Calculated properties

formula	symmetry	method	remark	result	measured
KNi₃BiS₂	#166	r²SCAN	-	mean atomic volume 19 Å³/atom	-
K3Co4O8	P4mm	r²SCAN+U	-	crystal density 3.52 g/cm³; ΔE vs. competing phases 126 meV atom⁻¹; N(E_F) 0.25 per eV per atom	-
Cs2MgSiSe4	I-42m	G0W0@r²SCAN, before the exciton	-	computed G0W0 band gap without excitonic effects 4.64 eV	-
Cs₂NiO₃	#63	r²SCAN+U	-	mean atomic volume 19 Å³/atom	-
ZnMnS₂	#33	r²SCAN+rVV10	-	total magnetic moment per atom 0.0 Bohr magnetons per atom	-
RhRu(PO₄)₂	#12	r²SCAN	the magnetic order is undecided	total magnetic moment per atom 0.1 Bohr magnetons per atom	-
Lu₂Co₁₂P₇	#174	r²SCAN	-	largest atom-resolved magnetic moment 1.23 Bohr magnetons; volume magnetization μ_0M 0.30 T; modulus of the electron spin polarization P(E_F) 26 %; energy of the lowest non-ferromagnetic order relative to the ferromagnetic state 11 meV per magnetic atom	saturation moment per atom = 0.19 μB
Mn3Si2	I4/mmm	r²SCAN	-	crystal density 5.21 g/cm³; atomisation energy per atom 3.91 eV per atom; N(E_F) 0.558 per eV per atom	-
cristobalite-type GeO₂	#92	HSE	-	computed band gap E_g 5.5 eV	GeO2 (amorphous): optical gap = 5.6 eV (absorption edge, fused glass)
LuZrAl₂	#160	r²SCAN	-	mean atomic volume 20 Å³/atom	-
Hf(HPO₃)₂	#147	HSE	-	computed minimum direct band gap 7.02 eV	-
K₂Be₃Se₄	#72	r²SCAN	-	crystal density 3.57 g/cm³; atomisation energy per atom 3.70 eV per atom	-
SrMoO4	F-43m	r²SCAN	-	formation energy from the elements -2.6 eV per atom	SrMoO4 (I41/a): formation enthalpy = -1548 kJ/mol, or -2.674 eV/atom (powder, 298.15 K, solution calorimetry)
CsPO₃	#62	r²SCAN	-	formation energy from the elements -2.4 eV per atom	CsPO3 (P21/c): formation enthalpy = -1241 kJ/mol (298.15 K, National Bureau of Standards evaluation)
RbNaS	#129	r²SCAN+rVV10	-	crystal density 2.86 g/cm³; ΔE vs. competing phases -48 meV atom⁻¹; atomisation energy per atom 2.98 eV per atom	-
Na₂CrN₂	#72	r²SCAN	-	largest atom-resolved magnetic moment 1.12 Bohr magnetons; volume magnetization μ_0M 0.00 T; energy of the lowest non-ferromagnetic order relative to the ferromagnetic state -116 meV per magnetic atom	-
NaLiThN₂	#164	r²SCAN	-	total magnetic moment per atom 0.0 Bohr magnetons per atom	-
NaSiO₂(OH)	#1	r²SCAN+rVV10	-	mean atomic volume 11 Å³/atom	-
CsCeCuS₃	#63	HSE	-	computed minimum direct band gap 1.94 eV	-
Cs₃GeTe₃	#12	GGA-PBE	-	total magnetic moment per atom 0.0 Bohr magnetons per atom	-
(S₄)(AsF₆)₂	#12	r²SCAN	-	crystal density 2.85 g/cm³; ΔE vs. competing phases 14 meV atom⁻¹; atomisation energy per atom 3.32 eV per atom	-
KCa₇	#229	r²SCAN	-	formation energy from the elements 0.1 eV per atom	-
Ba₄Al₅Te₁₁I	#82	HSEsol	-	mean atomic volume 35 Å³/atom	-
ScAl₃C₃	#194	r²SCAN	-	crystal density 3.32 g/cm³; atomisation energy per atom 5.87 eV per atom	-